wurtzite InN (P63mc) by DFT-PBE (remark: doubtful) -> Hill shear modulus 52.25 GPa, Young's modulus (Voigt–Reuss–Hill average) 137.2 GPa, elastic tensor component C11 198.8 GPa, elastic tensor component C12 95.01 GPa, elastic tensor component C13 76.38 GPa, elastic tensor component C33 207.9 GPa; vs measured: C12 = 104 GPa (298 K); InN (P63mc): C11 = 225 GPa (film, grazing-incidence inelastic x-ray scattering), C13 = 108 GPa (film, grazing-incidence inelastic x-ray scattering), C33 = 265 GPa (film, grazing-incidence inelastic x-ray scattering)
TiCu (P-6m2), at 10 GPa by EAM (force field) (remark: doubtful: it relaxed to a cell whose proportions differ from the given one's by over 8%) -> cell volume per atom 13.8 Å3/atom; vs measured: TiCu (P4/mmm) at ambient pressure: volume = 14.08 Å³/atom (diffraction)
ScInN2 (R-3m) by DFT-PBEsol -> elastic tensor component C33 375.4 GPa, elastic tensor component C44 103.7 GPa
ordered Sn0.5Ge0.5Se, ultrathin sheet, +1.6% in-plane uniaxial strain perpendicular to the shortest lattice vector by DFT-PBE (remark: doubtful: the k-points may have missed a band edge, or a crossing of bands) -> ionisation energy 4.40 eV
rhombohedral BaCdC2O6 (R-3m, no. 166), fixed BaMgC2O6 cell by DFT-PBEsol (remark: without LO-TO splitting) -> highest phonon wavenumber at q = 0 (without LO–TO splitting) 1492 cm⁻¹
monoclinic ordered MoSe0.75Te1.25 (Pm, no. 6), under biaxial strain of -2% in the (001) plane by GLLB-SC (remark: doubtful) -> directionally averaged hole effective mass (harmonic mean) 0.806 m0
wurtzite ZnTe (P63mc) by PW91 -> cell volume per atom 29.5 Å3/atom; vs measured: volume = 27.59 Å³/atom (diffraction)
trigonal Sn2PtS6 (P-3m1, no. 164) by PW91 (remark: doubtful: it includes the strain energy of another functional's geometry) -> heat of formation -0.39 eV/atom
Sc5B2N7 (R3m) by DFT (r2SCAN) -> cell volume per atom 12.2 Å3/atom
trigonal In6PAs4Sb (P3m1, no. 156), under uniaxial strain of +1.2% in the [0001] direction by DFT-PBE -> a-axis lattice constant 4.386 Å, c 21.85 Å, volumetric mass density 5.206 g/cm³, ⟨dNN⟩ 2.678 Å, shortest As nearest-neighbour distance 2.677 Å, longest As bond length in the first coordination shell 2.701 Å
trigonal BAlNP (P3m1, no. 156) by DFT-PBEsol -> volumetric mass density 3.003 g/cm³, ⟨dNN⟩ 1.824 Å, a-axis lattice constant 3.098 Å, c 11.02 Å, average distance from the B site to its first coordination shell 1.822 Å
tetragonal InGa2P2As (I-4m2, no. 119) by DFT-PBEsol -> calculated band gap Eg 0.70 eV
tetragonal Lu3Si2F (P-4m2, no. 115) by DFT-PBEsol -> cell volume per atom 21.0 Å3/atom
In2Ga3AlN6 (Pm), +0.75% biaxial strain in the (001) plane by PBE+D3 -> calculated band gap Eg 0.55 eV
trigonal In2AlN3 (P-3m1, no. 164), under uniaxial strain of +1.2% in the [11-20] direction by HSE06@PBE -> calculated direct gap Eg,dir 1.841 eV
beta-Ge3N4 (P63/m), started as P63 by DFT-PBE -> calculated direct gap Eg,dir 1.865 eV
FeOCl-type titanium nitride bromide, (001) biaxial strain, ε∥ = +1.5%, ε⊥ = 0 by PET-OMAD-S+D3(BJ) (machine-learned potential) -> lowest optical-branch frequency at the BZ center (negative for an imaginary mode) 74.99 cm⁻¹
tetragonal Mg2InSbO2 (I4/mmm, no. 139), under 4 GPa pressure by DFT-PBEsol -> cell volume per atom 15.4 Å3/atom
cubic RbSrLaMoO6 (F-43m, no. 216) by DFT (LDA) -> heat of formation -2.82 eV/atom
YVS6, ultrathin sheet, ε_biax = +2.4% in plane by DFT (LDA) -> calculated band gap Eg 0.00 eV
cubic ordered Ge0.5Si0.5O2 (F-43m, no. 216), fixed ZrSiO4 cell by DFT (r2SCAN) -> calculated direct gap Eg,dir 2.152 eV
tetragonal Ga4P2AsSb (P-42m, no. 111) by DFT (LDA) -> heat of formation -0.28 eV/atom
orthorhombic Zr2VN3 (Immm, no. 71) by DFT-PBEsol -> calculated band gap Eg 0.00 eV
trigonal ordered In0.5Ga0.5Sb (P3m1, no. 156), under biaxial strain of -2.4% in the (10-10) plane by DFT-PBEsol -> elastic strain energy 10.96 meV atom⁻¹, avg. in-plane stress (+ = tension) -2.265 GPa